Q: What does PET-MAD-S 1.6 (machine-learned potential) give for LaGe in P21/m?
A: The cell volume per atom is 26.7 A^3/atom.
As measured, LaGe (Cmcm) has a volume of 26.46 Å³/atom (diffraction).

Q: What does r²SCAN give for Sc2AlN3 in P21/m?
A: The cell volume per atom is 10.4 A^3/atom.